First-principles data

1. Cu3TaSe3S in R3m: PBEsol lattice constant a 7.793 Å, cell length c 9.802 Å, volumetric mass density 6.190 g cm⁻³, average nearest-neighbour interatomic distance 2.355 Å
2. InAl$_3$N$_3$As in P3m1, (0001) biaxial strain, ε = +1%: PBEsol lattice constant a 3.413 Å, cell length c 11.43 Å, volumetric mass density 4.504 g cm⁻³, average nearest-neighbour interatomic distance 2.003 Å, shortest In nearest-neighbour distance 2.131 Å, maximum distance from In to its first-shell neighbors 2.223 Å
3. MgDyCr in Pnma: PBE lattice constant a 6.796 Å, cell parameter along the b axis 4.586 Å, cell length c 8.956 Å
4. GaAlN$_2$ in P3m1: PBE lattice constant a 3.173 Å, cell length c 5.147 Å, volumetric mass density 4.613 g cm⁻³, average nearest-neighbour interatomic distance 1.923 Å
5. InAlO$_3$ in R3c: PBEsol lattice constant a 5.150 Å, cell length c 13.34 Å, volumetric mass density 6.172 g cm⁻³, average nearest-neighbour interatomic distance 1.935 Å
6. CHfSiO$_6$ in P1, (100) biaxial strain, ε = +1%: PBEsol lattice constant a 4.304 Å, cell parameter along the b axis 5.085 Å, cell length c 5.313 Å, volumetric mass density 4.859 g cm⁻³, average nearest-neighbour interatomic distance 1.523 Å, shortest C nearest-neighbour distance 1.328 Å
7. W$_2$Mo$_2$S$_3$Se$_5$ in P3m1: PBE+D3(BJ) lattice constant a 3.230 Å, cell length c 25.00 Å, volumetric mass density 7.720 g cm⁻³, average nearest-neighbour interatomic distance 2.470 Å
8. rock-salt PbSe in Fm$\bar{3}$m: r2SCAN lattice constant a 6.170 Å, volumetric mass density 8.092 g cm⁻³, average nearest-neighbour interatomic distance 3.085 Å, shortest Pb nearest-neighbour distance 3.085 Å, maximum distance from Pb to its first-shell neighbors 3.085 Å; vs lab value: a = 6.15 Å (NaCl type), density = 8.26 g/cm³ (rock salt)
9. antifluorite Li$_2$S in Fm$\bar{3}$m: PBEsol lattice constant a 5.655 Å, volumetric mass density 1.687 g cm⁻³, average nearest-neighbour interatomic distance 2.449 Å, shortest S nearest-neighbour distance 2.449 Å, maximum distance from S to its first-shell neighbors 2.449 Å; vs lab value: a = 5.71 Å (fluorite, X-ray diffraction), density = 1.64 g/cm³ (cubic, 298 K)
10. SnSi2S in Cm, at 1.5 GPa: rev-vdW-DF2 lattice constant a 15.66 Å, cell parameter along the b axis 3.236 Å, cell length c 11.41 Å, volumetric mass density 4.051 g cm⁻³, average nearest-neighbour interatomic distance 2.387 Å, d$_{avg}$ (Sn site to first-shell neighbours) 3.105 Å
11. TaNbCN in P-6m2, -1% biaxial strain in the (0001) plane: PBEsol lattice constant a 2.948 Å, cell length c 11.45 Å, volumetric mass density 11.56 g cm⁻³, average nearest-neighbour interatomic distance 2.204 Å, shortest Nb nearest-neighbour distance 2.204 Å, maximum distance from Nb to its first-shell neighbors 2.248 Å
12. RbLiAu2 in P4/mmm: PBEsol lattice constant a 3.332 Å, cell length c 7.829 Å, volumetric mass density 9.291 g cm⁻³, average nearest-neighbour interatomic distance 2.894 Å, shortest Au nearest-neighbour distance 2.748 Å, maximum distance from Au to its first-shell neighbors 2.828 Å
13. HfPtSi in Pnma, (001) biaxial strain, ε = +1%: PBEsol lattice constant a 6.590 Å, cell parameter along the b axis 3.904 Å, cell length c 7.441 Å, volumetric mass density 13.94 g cm⁻³, average nearest-neighbour interatomic distance 2.547 Å, shortest Hf nearest-neighbour distance 2.725 Å; vs lab value: HfPtSi (Pnma): a = 6.549, b = 3.883, c = 7.506 Å (powder XRD, on the paper's own axes)
14. TaWMoSi$_6$ in Cm: PBEsol lattice constant a 8.567 Å, cell parameter along the b axis 3.207 Å, cell length c 9.699 Å, volumetric mass density 8.463 g cm⁻³, average nearest-neighbour interatomic distance 2.620 Å, conventional-cell β 112.1 degrees
15. delta-MoN in P6$_3$mc, uniaxial [0001] strain of -1.5%: PBEsol lattice constant a 5.706 Å, cell length c 5.543 Å, volumetric mass density 9.344 g cm⁻³, average nearest-neighbour interatomic distance 2.126 Å, shortest N nearest-neighbour distance 2.114 Å, maximum distance from N to its first-shell neighbors 2.189 Å; vs lab value: unstrained MoN (hexagonal): density = 9.18 g/cm³ (theoretical (full) density); unstrained MoN (hexagonal, N superlattice, P63mc): a = 5.725, c = 5.608 Å
16. BaCaHfTiO$_6$ in I$\bar{4}$, (001) biaxial strain, ε = -4.5%: LDA lattice constant a 5.303 Å, cell length c 8.321 Å, volumetric mass density 7.094 g cm⁻³, average nearest-neighbour interatomic distance 2.052 Å, shortest Ti nearest-neighbour distance 1.884 Å, maximum distance from Ti to its first-shell neighbors 2.056 Å